{"compound": "Ge1 Si3 Sn2", "space_group": "I-4m2", "method": "LDA", "formation energy [eV atom⁻¹]": 0.13}
{"compound": "rock-salt TiC", "space_group": "Fm-3m", "system": "+1.5% uniaxial strain along [110]", "experiment": "unstrained TiC (Fm-3m): volume = 10.13 Å³/atom (diffraction)", "method": "r2SCAN", "volume [Å^3/atom]": 10.2}
{"compound": "Ni2 Sc2 Zn1", "space_group": "Immm", "method": "PBEsol", "polycrystalline longitudinal sound velocity [km/s]": 5.493, "transverse sound velocity vt of the polycrystalline aggregate [km/s]": 2.771, "θD^el [K]": 372.3}
{"compound": "C2 Mo1 V2", "space_group": "R-3m", "method": "TPSS", "formation energy [eV atom⁻¹]": -0.34}
{"compound": "barium acetylide (BaC2)", "space_group": "C2/m", "method": "DD-r²SCANH", "computed Eg^dir [eV]": 4.755}
{"compound": "N3 Sc1 W1", "space_group": "Pm", "method": "PET-MAD-S 1.6 (machine-learned potential)", "arithmetic mean of the Voigt and Reuss shear moduli [GPa]": 56.12, "VRH Young's modulus [GPa]": 146.6, "Hill-averaged Poisson ratio": 0.306, "polycrystalline longitudinal sound velocity [km/s]": 5.547, "transverse sound velocity vt of the polycrystalline aggregate [km/s]": 2.931, "θD^el [K]": 407.0}
{"compound": "ordered Mg0.5Hg0.5S", "space_group": "P-4m2", "method": "WC", "remark": "doubtful: it includes the strain energy of another functional's geometry", "E − E(R-3m) [meV atom⁻¹]": -34.07}
{"compound": "Ir1 Li1 Se2", "space_group": "R-3m", "system": "at the lattice parameters of LiIrS2", "method": "HSE06", "remark": "without LO-TO splitting", "highest-frequency Γ mode without LO–TO splitting [cm⁻¹]": 289}
{"compound": "Ca1 Pd2 Sn1", "space_group": "R-3m", "method": "LDA (VWN)", "near-Fermi-level density of states (DOS, window half-width ≈ 0.2 eV) [states/eV per atom]": 0.505, "average Fermi velocity [10⁵ m/s]": 7.072}
{"compound": "strontium molybdate(VI) (SrMoO4)", "space_group": "Cmcm", "method": "GW (G0W0 from PBEsol)", "computed Eg^dir [eV]": 6.425}
{"compound": "Ag1 Ba2 Sr2", "space_group": "P4/mmm", "method": "PET-OMat-S (machine-learned potential)", "remark": "without LO-TO splitting", "highest-frequency Γ mode without LO–TO splitting [cm⁻¹]": 128}
{"compound": "In1 Li2", "space_group": "Cmcm", "method": "PBEsol", "intrinsic resistivity at 300 K [μΩ·cm]": 15.1}
{"compound": "Na1 O2 Rb1 Zn1", "space_group": "C2/m", "method": "AK13", "average electron effective mass [m0]": 0.50}
{"compound": "YMn2Ga2C", "space_group": "P4/mmm", "system": "-3% uniaxial strain along [100], other dimensions held", "method": "PBEsol", "remark": "without LO-TO splitting", "highest-frequency Γ mode without LO–TO splitting [cm⁻¹]": 711}
{"compound": "As1 O5 Ta1", "space_group": "P4/nmm", "system": "at the lattice parameters of TaPO5", "method": "HSE06", "computed Eg^dir [eV]": 6.395}
{"compound": "hcp aluminium", "space_group": "P63/mmc", "system": "uniaxially strained by +1.6% along [0001], zero transverse strain", "method": "SevenNet-0 (machine-learned potential)", "remark": "without LO-TO splitting", "highest-frequency Γ mode without LO–TO splitting [cm⁻¹]": 214}
{"compound": "antifluorite disodium sulfide", "experiment": "volume = 23.39 Å³/atom (diffraction)", "method": "r2SCAN", "volume [Å^3/atom]": 22.9}
{"compound": "Al2 Co1 Si1", "space_group": "P63/mmc", "method": "r2SCAN", "near-Fermi-level density of states (DOS, window half-width ≈ 0.2 eV) [states/eV per atom]": 0.344}
{"compound": "Ba1 H6 Os1 Sr1", "space_group": "F-43m", "method": "LDA", "bulk modulus [GPa]": 53}
{"compound": "Hf2 Rh3 Sc1", "space_group": "P4/mmm", "method": "PBEsol", "lowest zone-centre optic mode frequency (negative when imaginary) [cm⁻¹]": 61.64}
{"compound": "Al1 Cu1 Se1 Te1", "space_group": "I212121", "method": "HSE06", "lattice parameter a [Å]": 5.853, "lattice parameter b [Å]": 5.885, "c-axis length [Å]": 11.50, "D_calc [g cm⁻³]": 4.983, "average distance from each atom to its closest neighbor [Å]": 2.483, "average bond length from Al to its 4 closest atoms [Å]": 2.517}
{"compound": "In3BP3As", "space_group": "R3m", "method": "HSEsol", "volume [Å^3/atom]": 22.2}
{"compound": "SrC2-II", "space_group": "C2/c", "method": "PBEsol", "computed energy gap [eV]": 2.01}
{"compound": "AlTe", "space_group": "Fm-3m", "method": "rev-vdW-DF2", "near-Fermi-level density of states (DOS, window half-width ≈ 0.2 eV) [states/eV per atom]": 0.446, "average Fermi velocity [10⁵ m/s]": 9.819, "E − E(R3m) [meV atom⁻¹]": 131.8}
{"compound": "Ag2 Au2 Ca1 Si4 Sr1", "space_group": "C222", "method": "r2SCAN", "remark": "without LO-TO splitting", "highest-frequency Γ mode without LO–TO splitting [cm⁻¹]": 427}
{"compound": "Ag1 Cl6 Cs2 Rh1", "space_group": "P-3m1", "method": "PET-OMAD-S (machine-learned potential)", "volume [Å^3/atom]": 28.4}
{"compound": "Al3 Ni1 W2", "space_group": "R-3m", "system": "[0001] axis strained uniaxially by -4.5%", "method": "rev-vdW-DF2", "remark": "without LO-TO splitting", "highest-frequency Γ mode without LO–TO splitting [cm⁻¹]": 580}
{"compound": "Fe5 Li1", "space_group": "P4/mmm", "method": "PBEsol", "remark": "doubtful", "total magnetic moment per atom [μ_B/atom]": 1.16}
{"compound": "Sr2Pd2FeRuGe4", "space_group": "C222", "method": "SevenNet-l3i5 (machine-learned potential)", "formation energy [eV atom⁻¹]": -0.55}
{"compound": "As3 Ga4 In1 N2", "space_group": "R3m", "system": "at a pressure of 3 GPa", "method": "PET-OMAD-S (machine-learned potential)", "volume [Å^3/atom]": 18.1}
{"compound": "Ga1 Ni2 Ti3", "space_group": "P4/mmm", "system": "at the lattice parameters of Sc3Ni2Ga", "method": "r2SCAN", "near-Fermi-level density of states (DOS, window half-width ≈ 0.2 eV) [states/eV per atom]": 0.835, "DOS spin polarization near EF [%]": -3.82, "largest single-site spin moment (m_max) [Bohr magnetons]": 0.952, "free-carrier plasma energy averaged over all directions [eV]": 3.551, "ħω_p,ab [eV]": 4.127, "Drude plasma frequency for light polarized along c [eV]": 1.943}
{"compound": "Ru3 V1", "space_group": "P63/mmc", "method": "vdW-DF-C09", "near-Fermi-level density of states (DOS, window half-width ≈ 0.2 eV) [states/eV per atom]": 1.366}